1. (100) GeSi3 surface (P-4m2), 13.6 Å film, hydrogen-capped: HSEsol conduction band minimum below the vacuum level 3.47 eV
2. Ni3CoFe (Cm): MACE-MPA-0 (machine-learned potential) bulk modulus B 197 GPa
3. (11-20) Ba4N2HBr surface (R-3m), 8.0 Å film: TM conduction band minimum below the vacuum level 1.36 eV
4. Zr3N4 (R-3m): r²SCAN cell volume per atom 12.3 Å3/atom; vs measured: Zr3N4 (I-43d): volume 10.94 Å³/atom (diffraction)
5. (110) ZrSc4 surface (I4/m), 15.2 Å film: PET-OMAD-S (machine-learned potential) surface energy per unit area 1.34 J/m2
6. Zn2CaTeO6 (R3): r²SCAN theoretical band gap 2.86 eV
7. (100) AuRh2Y2 surface (P4/mbm), 7.1 Å film: PET-OMat-S (machine-learned potential) surface energy per unit area 1.32 J/m2
8. SnGe5C2 (Cm), B substituting for C (next to 4 Ge), 1 in 8: r²SCAN cell length a 12.12 Å, unit-cell parameter b 3.656 Å, length of lattice vector c 6.577 Å, ⟨d⟩ from the doped site to its 4 NNs 2.126 Å, relative change in volume per atom 0.408 %
9. Zr2Ta3Si4 (P21/c), (010) surface, 3.4 Å film: r²SCAN+SOC theoretical band gap 0.00 eV
10. Zn3CdSe2Te2 (P3m1), antimony substituting for tellurium (next to 3 Cd and 1 Zn), 12.5% Sb: DFT-LDA (remark: doubtful: the moment doesn't fit the electron count, so bands are partly filled on this k-mesh) net spin magnetic moment per cell 0.666 μB, largest on-site spin moment 0.313 μB
11. (100) Al2AuPtLa surface (P4/nmm), 4.4 Å film: r²SCAN+SOC (remark: doubtful: it includes the strain energy of another functional's geometry) surface energy per unit area 1.21 J/m2
12. Heusler InAu2Zr, neutral vacancy on the gold sublattice, 32-atom cell, from the pure elements: HSE (remark: doubtful: it includes the strain energy of another functional's geometry) formation enthalpy 0.88 eV
13. ZnTi (P4/mmm): HSE theoretical band gap 0.00 eV
14. (110) AlFeMnW surface (F-43m), 8.2 Å film: SOGGA density of states within about 0.2 eV of the Fermi energy 0.820 states/eV per atom, electron spin polarization in an energy window around EF -32.45 %, largest on-site spin moment 2.464 μB
15. KLi2As (Pmmn): MACE-MPA-0 (machine-learned potential) Hill shear modulus 13.25 GPa, VRH-averaged elastic modulus E 33.46 GPa, Poisson's ratio from the Hill-averaged bulk and shear moduli 0.263, polycrystalline longitudinal sound velocity 4.307 km/s, polycrystalline transverse sound velocity 2.443 km/s, ΘD (elastic) 280.7 K
16. La3Ag3In (P-1): vdW-DF density of states within about 0.4 eV of the Fermi energy 1.116 states/eV per atom